1. AlIrF6 [R-3], neutral iridium monovacancy, periodic cell with 32 atoms: B1WC calculated widest gap near the Fermi level 1.943 eV, calculated gap between filled and empty levels 1.943 eV, net spin moment of the cell 3 μB, largest spin moment on one atom 0.703 μB
2. GaCs3P2 [P2_1/c], silicon substitutional on gallium (site 1 of 2), 1 of 8 replaced: r2SCAN meta-GGA calculated widest gap near the Fermi level 0.761 eV, calculated gap between filled and empty levels 0.504 eV
3. zircon-type scandium vanadate, palladium substitutional on vanadium, 1 of 8 replaced: HSE06 hybrid DFT (remark: doubtful) calculated widest gap near the Fermi level 1.824 eV [measured: undoped ScVO4 (I41/amd): optical gap = 3.49 eV (77 K, lowest band of the luminescence excitation spectrum)]
4. TiZrGe2O8 [P2]: HSE06 hybrid DFT calculated widest gap near the Fermi level 4.386 eV, calculated gap between filled and empty levels 4.386 eV
5. cubic potassium tantalate, selenium substitutional on oxygen, 1 of 24 replaced: optB88-vdW calculated widest gap near the Fermi level 1.664 eV, calculated gap between filled and empty levels 1.664 eV [measured: undoped KTaO3 (perovskite, Pm-3m): band gap = 3.6 eV]
6. RbCsBr2F2 [I4mm]: HSE06 hybrid DFT calculated widest gap near the Fermi level 3.806 eV, calculated gap between filled and empty levels 3.806 eV
7. copper(I) tetracyanoborate [P-43m], rhenium substitutional on copper, 1 of 4 replaced: PBEsol+U calculated widest gap near the Fermi level 1.344 eV, calculated gap between filled and empty levels 0.000 eV
8. okayamalite (Ca2B2SiO7): DD-r2SCANH calculated widest gap near the Fermi level 9.626 eV, calculated gap between filled and empty levels 9.626 eV